First-principles data

With DFT (PBE), we obtain for gamma-CuI (F-43m, #216) ((111) plane strained biaxially by +2%, remaining dimensions unchanged) an effective mass of electrons of 0.15 mₑ. Experimentally, unstrained CuI (F-43m) has an electron mass of 0.3 m_e (quoted handbook value).
With DFT (r2SCAN), we obtain for GaAlAsP (Cm, #8) ([100] axis strained uniaxially by +3%) an effective mass of electrons of 0.36 mₑ.
Calculations on AgCdVO4 (Pnma, #62) ([001] axis strained uniaxially by -2.4%) with DFT (PBE) yield an effective mass of electrons of 0.94 mₑ.
Calculations on ordered Ga0.6Al0.4P (R3m, #160) with DFT (r2SCAN) yield an effective mass of electrons of 0.36 mₑ.
With DFT (PBEsol), we obtain for SnSi2C3 (I-4m2, #119) (under biaxial strain of -1.2% in the (001) plane) an effective mass of electrons of 0.30 mₑ.
Calculations on RbLaAl2As2 (Pm, #6) with DFT (PBE) (remark: doubtful: the gap is so narrow that the bands may be inverted) yield an effective mass of electrons of 0.28 mₑ.
Calculations on YAlO3 (I4/mcm, #140) with AM05 yield an effective mass of electrons of 0.66 mₑ.
Calculations on MgCr2O4 (Cmc21) (+1% uniaxial strain along [001]) with vdW-DF-C09 yield an effective mass of electrons of 2.12 mₑ.
With DFT (PBE), we obtain for Pb4Zn2SeTe5 (Pm, #6) (under biaxial strain of -1.6% in the (010) plane) (remark: doubtful) an effective mass of electrons of 0.38 mₑ.
With DFT (r2SCAN), we obtain for Ga5InN6 (P3m1, #156) an effective mass of electrons of 0.16 mₑ.
Calculations on PbZnO2 (P4/nmm, #129) (under biaxial strain of +3% in the (001) plane) with PBE+D3(BJ) yield an effective mass of electrons of 0.21 mₑ.
Calculations on AlB7N8 (Amm2, #38) with PBE+D3(BJ) yield an effective mass of electrons of 0.61 mₑ.